r2SCAN gives the orthorhombic Ni₂SrP₄(111) surface [Fddd, orthorhombic] (spin polarization neglected) a surface energy of 0.88 J/m2.
r2SCAN+U gives orthorhombic SnAlMnO₅ [Pnnm, orthorhombic] a magnetic moment of 0.00 μB/atom.
r2SCAN gives orthorhombic Ce₂K₂Se₅ [Cmce, orthorhombic] a depth of absorption at 30.4 nm by TDDFT of 53.2 nm, a depth of absorption at 58.4 nm by TDDFT of 15.5 nm, a reflectance at 30.4 nm by TDDFT of 0.65 % and a reflectance at 58.4 nm by TDDFT of 3 %.
Boltzmann equation in r2SCAN+U predicts that magnesioferrite (magnesium ferrite) has a share of the lattice thermal conductivity that is tunnelling between modes at 300 K by the Boltzmann equation in r2SCAN+U of 3.24 % and a mean width of the phonons, as a share of their frequency, at 300 K by the Boltzmann equation in r2SCAN+U of 1.71 %.
the Boltzmann equation for a metal (r2SCAN, scaled by Ziman's formula, with PBEsol's spin-orbit correction) predicts that Ta5Ga3 [I4/mcm] has a phonon-limited resistivity at 77 K by Ziman's formula in r2SCAN, with any correction for spin-orbit coupling of 10.36 μΩ cm.
r2SCAN gives the (102) surface of HgBeS2 [I-42d] an ionization potential of 6.32 eV.
r2SCAN gives tetragonal Cu₄ZrSi₃ [P4/mmm, tetragonal] a root-mean-square Fermi velocity of 8.48 10⁵ m/s, a plasma frequency along a of 5.79 eV, a plasma frequency along b of 5.79 eV and a plasma frequency along c of 3.59 eV.
r2SCAN+rVV10 predicts that Zr4Al2S [Amm2] has a volume of 20.1 Å³/atom.
r2SCAN gives the tetragonal Ir₃NiSi₂(113) surface [P4̄m2, tetragonal] (spin polarization neglected) a surface energy of 2.17 J/m2.
HSE06+D3 predicts that orthorhombic Sb₂Se₂S [Pnma, orthorhombic] has a calculated band gap of 1.49 eV. In experiments on Sb2Se2S (alloy, Pnma), the band gap is 1.25 eV (nanostructure, optical absorption).
r2SCAN+rVV10 predicts that orthorhombic Ru₂Ta [Pnma, orthorhombic] has a formation energy of -0.31 eV/atom.
r2SCAN+U gives LaMo2O6 [P21] a shear modulus of 46 GPa and a Young's modulus of 124 GPa.
HSE06 predicts that tetragonal GaBe₂CuTe₄ [I4̄2m, tetragonal] has a calculated least direct gap of 2.33 eV.
r2SCAN gives hexagonal ScRbS₂ [P6₃/mmc, hexagonal] a density of 3.32 g/cm³, an energy above competing phases of -44 meV/atom and a cohesive energy of 4.67 eV/atom.
HSE06 predicts that tetragonal AlInSe₂ [I4/mcm, tetragonal] has a magnetic moment of 0.00 μB/atom.
r2SCAN+rVV10 gives the pyrite-type magnesium ditelluride(100) surface [Pa3̄, cubic] an ionization potential of 5.29 eV.